Simulation summary

Within PBE+D3(BJ), ordered Hf0.5Zr0.5S2 (P-3m1) is found to have an elastic constant C33 of 45.51 GPa, an elastic constant C44 of 12.70 GPa and a Poisson's ratio (Hill average) of 0.212.
YScInN3 (P3m1) was studied in PBE, where its elastic constant C33 equals 325.8 GPa and its elastic constant C44 equals 79.08 GPa.
Within PBE+D3(BJ), NbWS2Se2 (P3m1) is found to have an elastic constant C33 of 72.05 GPa, an elastic constant C44 of 15.69 GPa, a Drude plasma energy (mean over directions) of 2.145 eV, a Drude plasma energy (in the basal plane) of 2.548 eV, a Drude plasma energy (along c) of 0.905 eV and a resistivity times mean free path, ρλ (mean over directions) of 29.13 10⁻¹⁶ Ω m².
TiMo3S8 (P-6m2) was studied in GFN1-xTB (tight binding) (remark: doubtful: it relaxed to a cell whose proportions differ from the given one's by over 8%), where its elastic constant C33 equals 80.39 GPa, its elastic constant C44 equals 4.85 GPa and its Poisson's ratio (Hill average) equals 0.328.
InGaAlN3 (P3m1) was studied in PBEsol, where its elastic constant C33 equals 364.0 GPa and its elastic constant C44 equals 67.11 GPa.
Within r2SCAN, Cu2InGaO4 (P-3m1) is found to have an elastic constant C33 of 427.5 GPa, an elastic constant C44 of 24.39 GPa, a Poisson's ratio (Hill average) of 0.361, a longitudinal speed of sound in a polycrystal of 5.812 km/s, a transverse speed of sound in a polycrystal of 2.712 km/s and an elastic Debye temperature of 394.1 K.
Within r2SCAN, cadmium indium sulfide (CdIn2S4) (I-4) is found to have an elastic constant C33 of 46.33 GPa, an elastic constant C44 of 24.80 GPa, a Poisson's ratio (Hill average) of 0.285, a longitudinal speed of sound in a polycrystal of 3.552 km/s, a transverse speed of sound in a polycrystal of 1.947 km/s and an elastic Debye temperature of 217.7 K. As measured, CdIn2S4 (phase not stated) has a Debye temperature of 320 K (80 K, calorimetric, effective value from heat capacity at this temperature).
TiSe2 (P-3m1) (on the lattice of HfSe2) was studied in LDA, where its elastic constant C33 equals 16.89 GPa and its elastic constant C44 equals 9.19 GPa. Measurements on unstrained TiSe2 (P-3m1) find a C33 of 39 GPa and a C44 of 14.3 GPa.
Within LDA, Janus SnSSe (P3m1) is found to have an elastic constant C33 of 32.92 GPa and an elastic constant C44 of 12.44 GPa.
Within PBE, tetragonal rutile tin dioxide is found to have an elastic constant C33 of 349.2 GPa, an elastic constant C44 of 83.73 GPa and a Poisson's ratio (Hill average) of 0.280. When it is measured, the C33 is 449.6 GPa (single crystal), the C44 is 103.1 GPa (single crystal, 300 K) and the Poisson's ratio is 0.291 (polycrystal, 293 K).
ordered In0.5Al0.5P (P3m1) (in the GaAlP2 lattice) was studied in PBEsol, where its elastic constant C33 equals 201.2 GPa and its elastic constant C44 equals 24.02 GPa.
NaBeAs (P6_3/mmc) was studied in r2SCAN, where its elastic constant C33 equals 57.93 GPa, its elastic constant C44 equals 20.23 GPa, its Poisson's ratio (Hill average) equals 0.192, its longitudinal speed of sound in a polycrystal equals 5.580 km/s, its transverse speed of sound in a polycrystal equals 3.445 km/s and its elastic Debye temperature equals 425.7 K.
Within PBE, CdBe3S2Se2 (P3m1) (at 8 GPa) is found to have an elastic constant C33 of 223.2 GPa and an elastic constant C44 of 26.57 GPa.
Mg6WSO12 (R-3) was studied in PBEsol, where its elastic constant C33 equals 248.9 GPa, its elastic constant C44 equals 84.06 GPa, its Poisson's ratio (Hill average) equals 0.275, its longitudinal speed of sound in a polycrystal equals 7.508 km/s, its transverse speed of sound in a polycrystal equals 4.181 km/s and its elastic Debye temperature equals 640.3 K.
Within PBEsol, CsLuCl4 (R-3m) is found to have an elastic constant C33 of 39.36 GPa and an elastic constant C44 of 17.47 GPa.
CoRuAl2 (P4/mmm) was studied in PBEsol, where its elastic constant C33 equals 343.5 GPa, its elastic constant C44 equals 134.1 GPa, its Drude plasma energy (mean over directions) equals 5.165 eV, its Drude plasma energy (in the basal plane) equals 5.329 eV, its Drude plasma energy (along c) equals 4.821 eV and its resistivity times mean free path, ρλ (mean over directions) equals 9.776 10⁻¹⁶ Ω m².
wurtzite cadmium oxide was studied in r2SCAN, where its elastic constant C33 equals 94.40 GPa, its elastic constant C44 equals 19.08 GPa, its Poisson's ratio (Hill average) equals 0.428, its longitudinal speed of sound in a polycrystal equals 4.336 km/s, its transverse speed of sound in a polycrystal equals 1.541 km/s and its elastic Debye temperature equals 204.9 K. Experiment gives CdO (Fm-3m) a Debye temperature of 450 K.
Ba2ZrSnO6 (P4/mmm) was studied in PBE, where its elastic constant C33 equals 272.4 GPa and its elastic constant C44 equals 87.66 GPa.
ScYAlN3 (P3m1) was studied in PBEsol, where its elastic constant C33 equals 428.8 GPa, its elastic constant C44 equals 124.9 GPa, its Poisson's ratio (Hill average) equals 0.248, its longitudinal speed of sound in a polycrystal equals 8.569 km/s, its transverse speed of sound in a polycrystal equals 4.959 km/s and its elastic Debye temperature equals 731.4 K.
Al2PAs (P3m1) was studied in PBE, where its elastic constant C33 equals 155.4 GPa, its elastic constant C44 equals 35.53 GPa, its Poisson's ratio (Hill average) equals 0.256, its Vickers hardness (empirical estimate) equals 6.497 GPa, its longitudinal speed of sound in a polycrystal equals 6.631 km/s and its transverse speed of sound in a polycrystal equals 3.799 km/s.
BiSc2InN4 (P4/mmm) was studied in PBEsol, where its elastic constant C33 equals 292.5 GPa and its elastic constant C44 equals 84.15 GPa.
Within PBEsol, β-Mg3As2 (P-3m1) is found to have an elastic constant C33 of 94.40 GPa, an elastic constant C44 of 27.50 GPa, a Poisson's ratio (Hill average) of 0.300, a longitudinal speed of sound in a polycrystal of 5.104 km/s, a transverse speed of sound in a polycrystal of 2.728 km/s and an elastic Debye temperature of 328.8 K.
Within PBE, Pb2TiSnO6 (P4/mmm) is found to have an elastic constant C33 of 260.0 GPa and an elastic constant C44 of 84.52 GPa.
rutile germanium dioxide (in the VO2 lattice) was studied in PBEsol, where its elastic constant C33 equals 595.3 GPa, its elastic constant C44 equals 127.3 GPa, its Poisson's ratio (Hill average) equals 0.236, its longitudinal speed of sound in a polycrystal equals 7.683 km/s, its transverse speed of sound in a polycrystal equals 4.515 km/s and its elastic Debye temperature equals 700.8 K. In the lab, unstrained GeO2 (P42/mnm) shows a C44 of 161.5 GPa (single crystal, ultrasonics). In the lab, unstrained GeO2 (rutile structure, P42/mnm) shows a C33 of 599.4 GPa (298 K). In the lab, unstrained GeO2 (rutile, P42/mnm) shows a longitudinal speed of sound of 8.56 km/s (293 K, Hill average of single-crystal elastic constants, ultrasonic pulse), a transverse speed of sound of 4.9 km/s (298 K) and a Debye temperature of 773.3 K (293 K, from elastic constants, Hill average of single-crystal elastic constants, ultrasonic pulse). In the lab, unstrained GeO2 (tetragonal, P42/mnm) shows a Poisson's ratio of 0.26.